DFT results

Q: What does PET-OMat-S (machine-learned potential) give for Cr3Si-type Ti3Pt?
A: The mean atomic volume is 16 Å3/atom.
Measurements on it find a volume of 15.91 Å³/atom (diffraction).

Q: What does vdW-DF3-opt2 give for NaGeSb [P6_3mc] (+1% biaxial strain in the (0001) plane)?
A: The E(ε) − E(0) is 1.136 meV/atom and the mean in-plane stress (negative in compression) is 0.672 GPa.

Task: estimate the WC result for YScGe2 [Amm2].
Answer: D(E) averaged from about 0.2 eV below to about 0.2 eV above E_F 0.528 states/eV per atom and ⟨v_F⟩ 4.340 10⁵ m/s

Task: estimate the optB88-vdW result for HfTiSe2Te2 [Pm] (on the lattice of HfZrSe2Te2).
Answer: D(E) averaged from about 0.2 eV below to about 0.2 eV above E_F 0.341 states/eV per atom

Q: What does hybrid DFT (HSE06) give for Al2BiSbTe4 [P2/m] (at 3 GPa) (remark: without LO-TO splitting)?
A: The highest phonon wavenumber at q = 0 (without LO–TO splitting) is 270 cm⁻¹.

Q: What does CAM-B3LYP+SOC give for Sr2Ca2Cd2P2BiSb [Cm] (on the lattice of Sr2Ca2Mg2P2BiSb)?
A: The calculated min. direct gap is 3.051 eV.

Q: What does TM give for ZrNbAs [I4/mmm]?
A: The calculated VBM–CBM gap is 0.0 eV.

Q: What does hybrid DFT (HSE06) give for KCuGaBO4 [I-4]?
A: The ΔH_f is -1.7 eV atom⁻¹.

Task: estimate the r2SCAN+D3(BJ)-ATM result for HfSn2 [I4/mcm].
Answer: mean atomic volume 26 Å3/atom

Q: What does hybrid DFT (HSE06) give for Cd3STe2 [Imm2]?
A: The calculated min. direct gap is 1.401 eV.

Task: estimate the hybrid DFT (HSE06) result for WMoPtAl [F-43m].
Answer: wavenumber of the lowest-lying optical phonon at the Brillouin zone centre (negative if imaginary) 129.9 cm⁻¹

Q: What does hybrid DFT (HSE06) give for Ga4BiAs3 [P-43m]?
A: The mean atomic volume is 25 Å3/atom.

Q: What does DFT (r2SCAN) give for Ti2TaW3 [Cmmm]?
A: The D(E) averaged from about 0.2 eV below to about 0.2 eV above E_F is 1.257 states/eV per atom.

Q: What does DFT (r2SCAN) give for Ba3Sr3As2PBr3 [Cm] (+1.2% biaxial strain in the (010) plane)?
A: The total (electronic + ionic) dielectric constant is 13.

Q: What does DFT (r2SCAN) give for In4AsSb3 [R3m]?
A: The D(E) averaged from about 0.2 eV below to about 0.2 eV above E_F is 0.034 states/eV per atom.

Q: What does hybrid DFT (HSE06) give for LaTi2Ga2 [I4/mmm] (remark: doubtful: it includes the strain energy of another functional's geometry)?
A: The ΔH_f is -0.5 eV atom⁻¹.

Q: What does DFT-PBEsol give for Y3Sc2InN6 [C2/m] (+3.6% uniaxial strain along [010], other dimensions held)?
A: The wavenumber of the lowest-lying optical phonon at the Brillouin zone centre (negative if imaginary) is -158.6 cm⁻¹.

Q: What does MACE-MPA-0 (machine-learned potential) give for Sr2YBiO6 [C2/m]?
A: The ΔH_f is -2.6 eV atom⁻¹.

Q: What does PET-MAD-S 1.6 (machine-learned potential) give for Zn4Si [Im-3m] (remark: without LO-TO splitting)?
A: The highest phonon wavenumber at q = 0 (without LO–TO splitting) is 364 cm⁻¹.

Q: What does DFT-PBEsol give for Ti2MoAlN2 [Imm2] (at 12 GPa)?
A: The D(E) averaged from about 0.2 eV below to about 0.2 eV above E_F is 0.619 states/eV per atom.

Task: estimate the MACE-MPA-0 (machine-learned potential) result for Mg3Au2In [P4/mmm].
Answer: ΔH_f -0.4 eV atom⁻¹

Q: What does DFT-PBEsol give for Zr6ZnAg [Pm-3]?
A: The bulk modulus B is 108 GPa.

Task: estimate the r2SCAN+D3(BJ) result for BTe [P-3m1] (remark: without LO-TO splitting).
Answer: highest phonon wavenumber at q = 0 (without LO–TO splitting) 999 cm⁻¹

Task: estimate the BEEF-vdW result for CrNi2Pd [P4/mmm].
Answer: mean atomic volume 13 Å3/atom